Calculated properties

1. OsPb (P213, cubic): PBEsol volume per atom 18.6 Å³ per atom
2. C, sheet: TPSS workfunction 4.14 eV
3. NaMoO3 (R-3c, rhombohedral), initial space group R-3c: PBEsol DOS near E_F (about ±0.2 eV) 0.215 states/eV per atom
4. PtCu3 (C2/m, monoclinic), (100) in-plane biaxial strain of -0.75%: PBEsol+SOC theoretical band gap 0.00 eV; vs experiment: unstrained PtCu3 (disordered fcc (A1), Fm-3m): band gap = 0 eV (metallic, no gap)
5. GaP, lattice parameters set to AlP values: LDA low-frequency dielectric constant 12.8; vs experiment: unstrained GaP (cubic, F-43m): static permittivity = 11.1
6. Ga2AlAs2Sb (I-4m2), +1% biaxial strain in the (001) plane, other dimensions held: PBE lowest optical phonon frequency at Γ (imaginary shown as negative) 58.77 cm⁻¹
7. ordered Sn0.25Si0.75C (P-43m, cubic), -1% axial strain in the [111] direction: GFN1-xTB (tight binding) (remark: without LO-TO splitting) highest Γ-point phonon frequency 738 cm⁻¹
8. ordered Ba0.5Sr0.5F2 (P4/mmm, tetragonal): PET-MAD-S 1.6 (machine-learned potential) bulk modulus B_0 66 GPa
9. Ca3Ga8 (Immm, orthorhombic), (001) in-plane biaxial strain of +1%: PBEsol theoretical band gap 0.00 eV
10. ordered Sc0.5In0.5N (R-3m, rhombohedral), (0001) in-plane biaxial strain of -3.6%: GW (G0W0@PBE) theoretical smallest direct gap 3.559 eV
11. NbW6 (C2/m, monoclinic), (001) in-plane biaxial strain of +1%: WC theoretical band gap 0.00 eV
12. LaScO3 (P3m1): GW (G0W0@PBE) theoretical smallest direct gap 5.572 eV; vs experiment: LaScO3 (Pnma): band gap = 6.0 eV (onset of optical conductivity)